Computed values

Compound	Symmetry	System	Functional	V/N [Å^3/atom]	measured
tetragonal ZrPd₈	No. 139	-	EAM (force field)	16	-
SrMg6Al2	P4/mmm	-	PBEsol+D3(BJ)	23	-
Hf3WN4	Cmmm	-	MACE-MPA-0 (machine-learned potential)	11	-
monoclinic NiP₂	No. 15	-	DFT (PBEsol)	14	volume = 14.59 Å³/atom (diffraction)
wurtzite MgSe	-	(0001) biaxial strain, ε = +2%	PET-MAD-S 1.6 (machine-learned potential)	27	-
tetragonal Ca₃Zn₂Ga	No. 123	(100) biaxial strain, ε = +1%	PET-OMAD-S (machine-learned potential)	24	-
tetragonal InBN₂	No. 115	-	PET-MAD-S 1.6+D3(BJ) (machine-learned potential)	10	-
tetragonal PdNi₃Ge₂	No. 99	-	DFT-LDA	12	-
hexagonal PbCdSSe	No. 186	-	r2SCAN meta-GGA	32	-
3C-SiC	-	-	PET-MAD-S 1.6 (machine-learned potential)	10	volume = 10.35 Å³/atom (diffraction)
rhombohedral B₇N₆As	No. 160	-	PET-OMat-S (machine-learned potential)	8	-
orthorhombic TiGeO₄	No. 20	-	DFT (PBEsol)	20	-
trigonal SrMg₇O₈	No. 156	-	r2SCAN+D3(BJ)	13	-
monoclinic InAl₂GaAs₂Sb₂	No. 6	(010) biaxial strain, ε = +1.5%	MS0	28	-
tetragonal Ir₂Ag	No. 139	-	DFT (PBEsol)	15	-
tetragonal Lu₂N	No. 141	-	r2SCAN meta-GGA	19	-